Simulation summary

At the MACE-MPA-0 (machine-learned potential) level, Au$_2$CuSn (Pmm2) (remark: without LO-TO splitting) shows a highest phonon wavenumber at q = 0 (without LO–TO splitting) of 152 1/cm.
According to PET-OMat-S (machine-learned potential), Au4InAgSn6 (P3m1) has a lowest zone-center optical phonon frequency (negative if imaginary) of 21.88 1/cm.
At the PBEsol level, Mg4InSb (R-3m) shows an a-axis length of 4.770 Å, a c of 23.63 Å, a theoretical density of 3.571 g/cm3 and a mean nearest-neighbour distance of 2.851 Å.
According to RPBE, Y$_2$InN$_3$ (I4/mmm) (remark: doubtful) has a conduction-band effective mass of 0.29 m₀.
At the PBEsol level, NbZrN2 (P-6m2) (remark: without LO-TO splitting) shows a highest phonon wavenumber at q = 0 (without LO–TO splitting) of 654 1/cm.
At the GW (G0W0 from LDA) level, SnPBr (P3m1) shows a computed VBM–CBM gap of 1.26 eV.
At the PBE0@PBE level, a nanosheet of GeSb$_2$Te$_4$ (remark: doubtful) shows an ionization potential (IP) of 5.10 eV.
At the HSE06 level, a nanosheet of Si$_3$H shows an electron affinity of 3.52 eV.
At the PBE+D2 level, Mo$_3$VSe$_8$ (Pmm2) ([001]–[010] shear strain: +3%) shows a N(E) within ~0.4 eV of E$_F$ of 0.284 states/eV per atom.
According to r2SCAN, Be$_3$MgS$_2$Te$_2$ (R3m) has a volume per atom of 20.6 Å³/atom.
According to PBEsol, Cd$_3$PSb (Pmm2) (+1% (001) biaxial strain) has a N(E) within ~0.2 eV of E$_F$ of 0.187 states/eV per atom, a total energy per atom referenced to zero strain of 0.951 meV atom⁻¹ and an average in-plane stress (tensile positive) of 0.689 GPa.
According to MACE-MPA-0 (machine-learned potential), PdFeCo$_3$Ni$_3$ (P4mm) has a VRH shear modulus G of 90.97 GPa, a VRH-averaged elastic modulus E of 235.0 GPa, a C$_{11}$ of 262.2 GPa, a C$_{12}$ of 143.7 GPa, a C$_{13}$ of 151.8 GPa and a C$_{33}$ of 274.7 GPa.
According to LDA, CsCl-type MgAu has a volume per atom of 16.8 Å³/atom. In the lab, MgAu (Pm-3m) shows a volume of 17.48 Å³/atom (diffraction).
At the MACE-MPA-0 (machine-learned potential) level, CaMgPt$_3$O$_8$ (R3m) shows a volume per atom of 12.8 Å³/atom.
According to MACE-MPA-0 (machine-learned potential), TaAl$_3$ (I4/mmm) has a volume per atom of 15.6 Å³/atom.
According to r²SCAN+rVV10, SnCdO$_2$ (P4mm) (lattice fixed to that of SnZnO$_2$) has a computed smallest valence-to-conduction band gap at the same k-point of 1.241 eV.
At the WC level, B$_2$NSb (P3m1) shows a computed VBM–CBM gap of 0.00 eV.
According to PBE, Ta$_2$TiC$_3$ (P$\bar{3}$m1) has a volume per atom of 10.9 Å³/atom.
At the optB88-vdW level, cubic diamond (C) shows a volume per atom of 5.7 Å³/atom. As measured, it has a volume of 5.67 Å³/atom (diffraction).
According to HSE06@PBE, GeSiO4 (P321) (-1.6% biaxial strain in the (0001) plane) has a computed smallest valence-to-conduction band gap at the same k-point of 5.993 eV.
At the PBE level, ZrPtAs$_2$Cl$_2$ (P2/m) (pressurized to 4.5 GPa) shows a N(E) within ~0.2 eV of E$_F$ of 0.374 states/eV per atom.
At the PBEsol level, In$_2$AlAs$_3$ (P3m1) shows a computed smallest valence-to-conduction band gap at the same k-point of 0.169 eV.
At the GFN1-xTB (tight binding) level, hexagonal InN (+2% (10$\bar{1}$0) biaxial strain) (remark: without LO-TO splitting) shows a highest phonon wavenumber at q = 0 (without LO–TO splitting) of 423 1/cm. As measured, InN (F-43m) has a highest zone-centre phonon of 457 cm⁻¹ (film, Raman scattering).
According to PET-MAD-S 1.6 (machine-learned potential), BAl$_3$N$_4$ (Pmm2) has a lowest zone-center optical phonon frequency (negative if imaginary) of 233.1 1/cm.